Calculated properties

According to DFT-PBE, Zr₂NbC₃ (Immm) (in the unit cell of Ta₂NbC₃) has an electronic density of states near the Fermi level (within about 0.2 eV) of 0.260 states/eV per atom. At the DFT-PBEsol level, Co₂AgCu₃ (Pm) (in the unit cell of Pt₂AgCu₃) shows an electronic density of states near the Fermi level (within about 0.2 eV) of 0.924 states/eV per atom, a spin polarization ratio near the Fermi energy of -62.95 % and a largest atomic spin magnetic moment of 1.753 μ_B. At the DFT-PBE level, KWN2F (P4/mmm) (on the lattice of RbWN2F) shows an electronic density of states near the Fermi level (within about 0.2 eV) of 0.353 states/eV per atom. According to vdW-DF-C09, KLaHfScO₆ (F4̄3m) has an electronic density of states near the Fermi level (within about 0.2 eV) of 0.609 states/eV per atom. At the DFT (r2SCAN) level, MnP-type iron monophosphide (Pnma) (strained +4.5% in shear between [100] and [001]) shows an electronic density of states near the Fermi level (within about 0.2 eV) of 0.142 states/eV per atom and a largest atomic spin magnetic moment of 1.071 μ_B. In experiments on unstrained FeP (orthorhombic MnP-type, Pnma), the ordered moment is 0.4 μB (for Fe, neutron powder diffraction). At the DFT-PBE level, L10 TiGa shows an electronic density of states near the Fermi level (within about 0.2 eV) of 0.726 states/eV per atom and an average electron speed at the Fermi level of 4.164 10⁵ m/s. At the DFT-PBE level, Pt₂Ru₃ (I4/mmm) (in the unit cell of Pt₂Ni₃) shows an electronic density of states near the Fermi level (within about 0.2 eV) of 1.042 states/eV per atom. According to DFT (r2SCAN), LaAgSb₂ (P4/nmm) (remark: doubtful) has an electronic density of states near the Fermi level (within about 0.2 eV) of 0.200 states/eV per atom. According to DFT-PBE, CdI2-type iron(II) bromide has an electronic density of states near the Fermi level (within about 0.2 eV) of 0.878 states/eV per atom, an average electron speed at the Fermi level of 1.380 10⁵ m/s, a spin polarization ratio near the Fermi energy of -100 % and a largest atomic spin magnetic moment of 3.489 μ_B. In experiments on it, the ordered moment is 4.2 μB (for Fe, 4.2 K). According to WC, Al₂Cu (P3̄m1) has an electronic density of states near the Fermi level (within about 0.2 eV) of 0.227 states/eV per atom and an average electron speed at the Fermi level of 10.55 10⁵ m/s. At the DFT (LDA) level, Cd₂SbI (R3̄m) shows an electronic density of states near the Fermi level (within about 0.2 eV) of 0.318 states/eV per atom and an average electron speed at the Fermi level of 6.845 10⁵ m/s. According to DFT-PBE, LaNi₂BiSi (I4mm) has an electronic density of states near the Fermi level (within about 0.2 eV) of 0.601 states/eV per atom. According to DFT-PBE, FePtPd (Imm2) has an electronic density of states near the Fermi level (within about 0.2 eV) of 0.701 states/eV per atom, an average electron speed at the Fermi level of 4.174 10⁵ m/s, a spin polarization ratio near the Fermi energy of -38.16 % and a largest atomic spin magnetic moment of 3.068 μ_B. According to PW91, Sc₂Ni₂N₃I₃ (P6̄m2) has an electronic density of states near the Fermi level (within about 0.2 eV) of 0.317 states/eV per atom. According to DFT-PBE, CsCl-type ScAl has an electronic density of states near the Fermi level (within about 0.2 eV) of 0.419 states/eV per atom, a VRH shear modulus G of 40.15 GPa, a VRH Young's modulus of 102.4 GPa, a single-crystal elastic constant C11 of 90.70 GPa, a single-crystal elastic constant C12 of 68.54 GPa and a single-crystal elastic constant C44 of 87.66 GPa. At the DFT (r2SCAN) level, antiperovskite Sc₃BPb shows an electronic density of states near the Fermi level (within about 0.2 eV) of 0.214 states/eV per atom. At the DFT-PBE level, Ru₂Al₃ (I4/mmm) shows an electronic density of states near the Fermi level (within about 0.2 eV) of 0.279 states/eV per atom, a Drude ħω_p (rms average over x, y and z) of 4.223 eV, an intraband plasma frequency ωp (E ∥ ab) of 4.743 eV, a Drude plasma energy ħω_p along the c axis of 2.920 eV, a product of resistivity and electron mean free path, averaged over directions of 17.05 10⁻¹⁶ Ω m² and an in-plane ρ0 × λ (⊥ c) of 13.88 10⁻¹⁶ Ω m². According to DFT (r2SCAN), YbTe (ytterbium telluride) (Fm3̄m) has an electronic density of states near the Fermi level (within about 0.2 eV) of 0.602 states/eV per atom and an average electron speed at the Fermi level of 1.246 10⁵ m/s. According to SCAN, Ru₂RhNiAl₄ (R3̄m) (-3% axial strain along [0001] at fixed cross-section) has an electronic density of states near the Fermi level (within about 0.2 eV) of 0.171 states/eV per atom. According to DFT (LDA), NiAs-type SnCu (P6₃/mmc) (-1.5% [0001] uniaxial strain) has an electronic density of states near the Fermi level (within about 0.2 eV) of 0.309 states/eV per atom, an average electron speed at the Fermi level of 12.08 10⁵ m/s and a uniaxial tensile stress (negative in compression) of -2.397 GPa. At the DFT-PBE level, TaW₂CN₂ (P6̄m2) shows an electronic density of states near the Fermi level (within about 0.2 eV) of 0.318 states/eV per atom. According to PBE+SOC, VMo₄ (Fmmm) has an electronic density of states near the Fermi level (within about 0.2 eV) of 0.563 states/eV per atom. According to DFT-PBE, AuCuV₂Se₄ (P6̄m2) has an electronic density of states near the Fermi level (within about 0.2 eV) of 0.511 states/eV per atom. According to DFT-PBEsol, Ti₂InN MAX phase (+3% axial strain along [0001] at fixed cross-section) has an electronic density of states near the Fermi level (within about 0.2 eV) of 0.520 states/eV per atom. At the DFT (LDA) level, TaSiC₂ (P3m1) (+4.5% (0001) biaxial strain) shows an electronic density of states near the Fermi level (within about 0.2 eV) of 0.503 states/eV per atom and an average electron speed at the Fermi level of 3.403 10⁵ m/s. According to DFT-PBEsol, Fe₆PtCo (P4/mmm) (under biaxial strain of +3% in the (110) plane, other dimensions fixed) has an electronic density of states near the Fermi level (within about 0.2 eV) of 0.637 states/eV per atom, a spin polarization ratio near the Fermi energy of -47.26 %, a largest atomic spin magnetic moment of 2.763 μ_B and an average in-plane normal stress (+ tensile, − compressive) of 12.01 GPa. At the DFT-PBE level, Tl₂OsCl₃Br₃ (Fmm2) (+3.6% (001) biaxial strain) shows an electronic density of states near the Fermi level (within about 0.2 eV) of 0.507 states/eV per atom, a spin polarization ratio near the Fermi energy of -99.37 % and a largest atomic spin magnetic moment of 1.419 μ_B. At the optB88-vdW level, Pt₂BeSi (Fm3̄m) (in the unit cell of Pt₂BeGa) shows an electronic density of states near the Fermi level (within about 0.2 eV) of 0.460 states/eV per atom and an average electron speed at the Fermi level of 6.983 10⁵ m/s. At the LAK level, IrCoGeSi (P2₁) (remark: doubtful) shows an electronic density of states near the Fermi level (within about 0.2 eV) of 0.209 states/eV per atom. At the DFT-PBEsol level, a two-dimensional crystal of CuGaTe₂ (copper gallium telluride) shows an electronic density of states near the Fermi level (within about 0.2 eV) of 0.613 states/eV per atom. At the SCAN level, LaAgV2O6 (P4/mmm) shows an electronic density of states near the Fermi level (within about 0.2 eV) of 0.245 states/eV per atom, a spin polarization ratio near the Fermi energy of 99.79 % and a largest atomic spin magnetic moment of 1.063 μ_B. According to r2SCAN+rVV10, W2Co2CuAl3 (Pmmm) (-0.75% biaxial strain in the (100) plane) has an electronic density of states near the Fermi level (within about 0.2 eV) of 0.736 states/eV per atom.